Simulation summary

Si4CGe3 (Amm2, no. 38), neutral Si vacancy (next to 2 C), 32-atom host supercell by GGA-PBEsol -> near-Fermi-level density of states (DOS, window half-width ≈ 0.4 eV) 0.242 states/eV per atom
GaAlPSb (R3m), (11-20) surface, 8.2 Å film by GGA-PBEsol -> surface formation energy 0.63 J m-2
SnSSe (P21/m, no. 11) by PBE+D3(BJ) -> calculated E_gap 0.62 eV [observed: SnSSe (alloy, P-3m1): band gap = 1.59 eV (nanostructure, diffuse reflectance)]
Co8IrAg2Cu (Pm, no. 6) by GGA-PBE -> near-Fermi-level density of states (DOS, window half-width ≈ 0.4 eV) 0.987 states/eV per atom, degree of spin polarisation around E_F -51.00 %, largest on-site spin moment 1.725 μB
PbFI, Bi replacing Pb in a sheet, +1.5% in-plane biaxial strain, 1 in 8 substituted by HSE (remark: doubtful) -> electron affinity χ 4.18 eV
(110)-oriented rock salt titanium monocarbide surface, 7.6 Å thin film by GGA-PBEsol -> electron work function 4.11 eV [observed: work function = 3.7 eV ((110) face)]
WC-type MoN (P-6m2), (11-20) surface, 8.5 Å film by GGA-PBE (remark: doubtful: it includes the strain energy of another functional's geometry) -> surface formation energy 1.84 J m-2
TiPtCuAl3 (Amm2) by GGA-PBE -> formation energy -0.56 eV/atom
Cd2ZnS3 (Imm2, no. 44), neutral Cd vacancy, relative to the pure elements, supercell of 30 atoms by GGA-PBEsol (remark: doubtful: it includes the strain energy of another functional's geometry) -> defect formation enthalpy ΔH_f 4.05 eV
(100)-oriented Sc5InN6 surface (C2/m, no. 12), 14.3 Å thin film by r²SCAN -> ionization potential (IP) 3.54 eV
nickel disilicide (Fm-3m, no. 225) by GGA-PBEsol (remark: doubtful: it includes the strain energy of another functional's geometry) -> formation energy -0.43 eV/atom [observed: formation enthalpy = -87 kJ/mol]
MnBi2Se2Te2 (R-3m, no. 166), ultrathin sheet, 1-layer-thick film by GGA-PBE -> ionization potential (IP) 5.02 eV
(11-20)-oriented NaLiCl2 surface (R-3m, no. 166), 9.4 Å thin film by GGA-PBEsol -> average nearest-neighbor distance 2.507 Å, z_max − z_min of the slab's atomic positions 7.614 Å, minimum interatomic distance 2.345 Å
GaAl3N4 (Cm), (010) surface, 6.3 Å film by HSE06@PBE -> calculated E_gap 3.83 eV [observed: Al0.75Ga0.25N (alloy, wurtzite, P63mc): band gap = 5.25 eV (film, 300 K, deep-UV photoluminescence)]
6R-tantalum(IV) sulfide, neutral B interstitial, 24-atom host supercell by r2SCAN+rVV10 -> near-Fermi-level density of states (DOS, window half-width ≈ 0.4 eV) 0.388 states/eV per atom
NaLiTiMoO6 (R3) by PET-MAD-S 1.6+D3(BJ) (machine-learned potential) -> Voigt–Reuss–Hill shear modulus 36.69 GPa, Hill-averaged Young's modulus 98.02 GPa, elastic stiffness c11 187.9 GPa, elastic stiffness c12 62.49 GPa, elastic stiffness c13 49.95 GPa, elastic stiffness c33 194.7 GPa
4H-tin(IV) sulfide, ultrathin sheet, 2-layer slab by TPSS -> ionization potential (IP) 6.79 eV [observed: SnS2 (P-3m1): ionisation energy = 6.44 eV (single crystal, 300 K, slight surface contamination, possible band bending, XPS)]
In2GaAlN4 (P3m1, no. 156), neutral In-on-Ga antisite, 32-atom host supercell by GGA-PBEsol -> mean outward NN displacement Δr around the defect 0.140 Å, maximum host-atom displacement 0.178 Å
(110)-oriented Li2ZnGe surface (F-43m, no. 216), 10.8 Å thin film by GGA-PBE -> near-Fermi-level density of states (DOS, window half-width ≈ 0.2 eV) 0.152 states/eV per atom
aluminum, slab model of the (311) surface, t ≈ 11 Å, outermost Al atoms replaced with Ag by RPBE -> calculated E_gap 0.00 eV
In3Al2GaP3As3 (Cm), (010) surface, 6.1 Å film by r²SCAN -> ionization potential (IP) 5.42 eV
GaAlNP (P3m1), (11-20) surface, 7.0 Å film by GGA-PBEsol -> calculated E_gap 1.27 eV
Al4P3As (Amm2, no. 38), neutral P vacancy (site 2 of 2), referenced to the elemental phases, 32 atoms per supercell, biaxial ε_∥ = -1.2% in (001) by SCAN (remark: doubtful: it includes the strain energy of another functional's geometry) -> defect formation enthalpy ΔH_f 4.40 eV
Al2SeS (P-6m2, no. 187), neutral Al-on-Se antisite, relative to the pure elements, supercell of 32 atoms by PET-OMat-S+D3(BJ) (machine-learned potential) -> defect formation enthalpy ΔH_f 3.60 eV